We ran r²SCAN+U on Sr2CoO2Cl2 (I4/mmm) and found that its mean Bader basin volume (Sr) is 16.8 Å³, its mean Bader basin volume (Co) is 9.7 Å³, its mean Bader basin volume (O) is 13.0 Å³ and its mean Bader basin volume (Cl) is 28.0 Å³. We ran r²SCAN on monoclinic Ca4Ni2RuC5 (calcium nickel ruthenium carbide) (C2/m, #12) and found that its volume is 16.1 Å³ per atom. When Bi2Se3 (P-3m1) is calculated with HSE06, the theoretical band gap is 0.94 eV. Measurements on Bi2Se3 (rhombohedral alpha, R-3m) find a band gap of 0.35 eV. We ran r²SCAN on trigonal Ti6Ta2Mo intermetallic (P-3, #147) and found that its volume is 17.1 Å³ per atom. We ran r²SCAN on orthorhombic Ca2Co2RhIr2B4 (Fmmm, #69) and found that its interband ε2 (0.5 eV) is 32, its interband ε2 (0.75 eV) is 30, its interband ε2 (1 eV) is 30, its interband ε2 (1.25 eV) is 29, its interband ε2 (1.5 eV) is 23 and its interband ε2 (2 eV) is 17. When tetragonal PdCuIn4 intermetallic (I422, #97) is calculated with r²SCAN, the elastic constant (C11) is 123 GPa, the elastic constant (C12) is 68.0 GPa, the elastic constant (C13) is 64.3 GPa, the elastic constant (C33) is 115 GPa, the elastic constant (C44) is 16.1 GPa and the elastic constant (C66) is 33.3 GPa. We ran r²SCAN on rhombohedral TiCu9In2 intermetallic (R-3m, #166) and found that its largest spin moment within a sphere is 0.88 μB. When orthorhombic NaCuZrSeS2 (Cmcm, #63) is calculated with r²SCAN shifted to the HSE06 gap, the refractive index at long wavelengths is 2.84, the electronic permittivity is 8.05, the refractive index at 589 nm is 3.33, the birefringence at long wavelengths is 0.519, the birefringence at 589 nm is 1.201 and the onset of direct absorption at 1 per μm is 1.11 eV. We ran r²SCAN on Y2InC (R-3m) and found that its reflectance (450 nm) is 39 %, its reflectance (550 nm) is 45 %, its reflectance (633 nm) is 46 % and its reflectance (650 nm) is 47 %. We ran r²SCAN+rVV10 on monoclinic Tl2UZr2Se6 (thallium uranium zirconium selenide) (C2/m, #12) and found that its states at the Fermi level is 0.37 per eV per atom. When monoclinic Sr3AuGe3 (strontium gold germanide) (C2/m, #12) is calculated with r²SCAN, the mean Bader charge (Sr) is 1.36 e, the mean Bader charge (Au) is -1.05 e and the mean Bader charge (Ge) is -1.01 e. We ran r²SCAN+U+rVV10 on KCu2TiCl8 (P-1) and found that its mean spins with what they induce (Cu) is 0.50 μB. When hexagonal BaMg3In2 intermetallic (P63/mmc, #194) is calculated with r²SCAN, the interband ε2 (0.5 eV) is 69, the interband ε2 (0.75 eV) is 39, the interband ε2 (1 eV) is 20, the interband ε2 (1.25 eV) is 27, the interband ε2 (1.5 eV) is 31 and the interband ε2 (2 eV) is 18. When Sr2Sc2Bi2As (I4/mmm) is calculated with r²SCAN+rVV10, the resistivity times mean free path along worst axis is 129 ×10⁻¹⁶ Ω m². When CuAlGeS4 (I-4) is calculated with r²SCAN, the elastic constant (C11) is 79.4 GPa, the elastic constant (C12) is 35.9 GPa, the elastic constant (C13) is 40.5 GPa, the elastic constant (C33) is 85.1 GPa, the elastic constant (C44) is 45.0 GPa and the elastic constant (C66) is 47.3 GPa. We ran r²SCAN on rhombohedral ordered Mg0.75Cd0.25Cl2 (R-3m, #166) and found that its r2SCAN gap without the coupling is 4.84 eV. We ran r²SCAN+rVV10 on monoclinic K2CdHfTe4 (potassium cadmium hafnium telluride) (P2/m, #10) and found that its electrons per atom (filled shells, K 3p) is 6.0, its band centre from the valence band top (filled shells, K 3p) is -14.48 eV, its electrons per atom (filled shells, Cd 4d) is 10, its band centre from the valence band top (filled shells, Cd 4d) is -8.63 eV, its electrons per atom (filled shells, Hf 5d) is 2.6 and its electrons per atom (filled shells, Te 5s) is 1.8. We ran r²SCAN on tetragonal Cu3FeCr8Se16 (copper iron chromium selenide) (P-4m2, #115) and found that its electrons per atom (filled shells, Cu 3d) is 9.7, its band centre from the Fermi level (filled shells, Cu 3d) is -2.13 eV, its electrons per atom (filled shells, Fe 3d) is 6.2, its band centre from the Fermi level (filled shells, Fe 3d) is -4.08 eV, its electrons per atom (filled shells, Cr 3d) is 4.8 and its band centre from the Fermi level (filled shells, Cr 3d) is -2.18 eV. When trigonal ordered Hf1.5Ti0.5CSb (P3m1, #156) is calculated with r²SCAN, the interband ε2 (0.5 eV) is 42, the interband ε2 (0.75 eV) is 34, the interband ε2 (1 eV) is 28, the interband ε2 (1.25 eV) is 25, the interband ε2 (1.5 eV) is 25 and the interband ε2 (2 eV) is 15. When monoclinic rubidium hexatitanate (C2/m, #12) is calculated with r²SCAN, the elastic constant (C11) is 157 GPa, the elastic constant (C12) is 100 GPa, the elastic constant (C13) is 82.8 GPa, the elastic constant (C22) is 269 GPa, the elastic constant (C23) is 86.5 GPa and the elastic constant (C33) is 255 GPa. We ran r²SCAN+rVV10 on trigonal yttrium trichloride (P-31c, #163) and found that its electron mass (in the ab plane) is 2.0 m_e and its electron mass (along c) is 6.1 m_e. When triclinic C20H24N2O6S2 (P-1, #2) is calculated with r²SCAN+rVV10, the field gradient Vzz (N) is -8.22 ×10²¹ V/m², the field gradient's asymmetry (N) is 0.46, the quadrupole coupling size (N) is 4.06 MHz, the highest NQR line (N) is 3.51 MHz, the field gradient Vzz (S) is 5.96 ×10²¹ V/m² and the field gradient's asymmetry (S) is 0.33. We ran r²SCAN+U on tetragonal ScTaVO6 (scandium tantalum vanadium oxide) (P42nm, #102) and found that its magnetic moment is 0.11 μB per atom. We ran r²SCAN on tetragonal Ag2MgAlS4 (silver magnesium aluminum sulfide) (I-4, #82) and found that its site moments (S) is 0.10 μB.